Calculated properties

LDA predicts that CrHf4NbN6 in P-3m1, No. 164 (remark: doubtful: it includes the strain energy of another functional's geometry) has an E_f of -2.03 eV per atom. PBE gives BaSrMgReO6 in F-43m, No. 216 (-1.5% uniaxial strain along [001]) a net magnetization of 0.10 μ_B/atom. SevenNet-0 (machine-learned potential) gives Ru2NiCu2 in Immm, No. 71 (remark: doubtful: it relaxed to a cell whose proportions differ from the given one's by over 8%) a lowest optical phonon frequency at Γ (imaginary shown as negative) of 28.32 cm⁻¹. PBEsol predicts that CdHgTe2 in P3m1, No. 156 (+1% uniaxial strain along [11-20]) has an avg. transverse strain εT of -0.355 %. PET-OMat-S (machine-learned potential) predicts that TaNbC2 in P-6, No. 174 (remark: without LO-TO splitting) has a maximum zone-center phonon frequency (no LO-TO splitting) of 759 cm⁻¹. PET-MAD-S 1.6 (machine-learned potential) predicts that Hf2Zr3CN4 in R-3m (+1% biaxial strain in the (0001) plane, other dimensions held) has an elastic strain energy of 3.698 meV/atom and a mean in-plane stress (negative in compression) of 4.801 GPa. PBE predicts that Hf4AlGeC2 in P-6m2, No. 187 (on the lattice of Ti4AlGeC2) has a calculated E_gap of 0.00 eV. LDA (VWN) gives 2H-InCuO2 (at 3 GPa) a calculated E_gap of 0.31 eV. PBE predicts that Ba2SrSn3O9 in P4/mmm, No. 123 has an atomic volume of 14.4 Å³ per atom. vdW-DF2 predicts that HfO2 in P42/nmc (+1.6% uniaxial strain along [100], other dimensions held) has a calculated direct band gap of 4.470 eV. In experiments on unstrained HfO2 (phase not stated), the smallest direct gap is 5.9 eV. PBE predicts that Re3B in Cmcm, No. 63 (at 6 GPa) has a d_max from Re to its first coordination shell of 2.237 Å and a ΔV/V0 of -1.571 %. HSE06@PBE gives 6H-SiC (+1% uniaxial strain along [11-20]) a calculated E_gap of 2.83 eV. In experiments on unstrained SiC (6H, P63mc), the band gap is 3.0 eV (298 K). rev-vdW-DF2 predicts that alpha-Ti in P63/mmc has a density of states N(E) averaged over approximately EF ± 0.2 eV of 1.080 states/eV per atom. PBE gives Na2CoGaO4 in P-3m1, No. 164 (at 10 GPa) an atomic volume of 9.6 Å³ per atom. PET-OMat-S (machine-learned potential) gives calcite-type GaBO3 an atomic volume of 8.9 Å³ per atom. Experiment gives it a volume of 8.53 Å³/atom (100 K, diffraction). PET-OMAD-S+D3(BJ) (machine-learned potential) gives BaTiO3 in C2221, No. 20 (+0.8% biaxial strain in the (001) plane) an atomic volume of 12.9 Å³ per atom. When unstrained BaTiO3 (R3m) is measured, the volume is 12.83 Å³/atom (diffraction). PBE+D3(BJ) predicts that InBNAs in P-6m2, No. 187 (remark: without LO-TO splitting) has a maximum zone-center phonon frequency (no LO-TO splitting) of 722 cm⁻¹. SevenNet-0 (machine-learned potential) gives ZnGeAs2 in P-4m2, No. 115 a bulk modulus K of 58 GPa. r2SCAN+D4 gives cubic AlN in F-43m, No. 216 a bulk modulus K of 216 GPa. In the lab, AlN (hexagonal, P63mc) shows a bulk modulus of 207.9 GPa. PBE+D3(BJ) gives CdMgTe2 in P3m1, No. 156 (-0.8% biaxial strain in the (0001) plane) a conduction-band effective mass of 0.12 m0. r2SCAN+D3(BJ) gives RbWO3 in Pm-3m, No. 221 an E_f of -2.27 eV per atom. HSE06 predicts that WMo2Si6 in C222, No. 21 (-2% uniaxial strain along [100]) (remark: doubtful: the step to a band edge, which was taken from another method's bands, may not hold here) has a calculated E_gap of 0.46 eV. PBE+D3(BJ) predicts that GaSbCl in P-3m1 has a density of states N(E) averaged over approximately EF ± 0.2 eV of 0.333 states/eV per atom. PBE predicts that MgCoAu in Amm2, No. 38 (at 2.5 GPa) has a d_max from Mg to its first coordination shell of 3.090 Å and a ΔV/V0 of -2.530 %.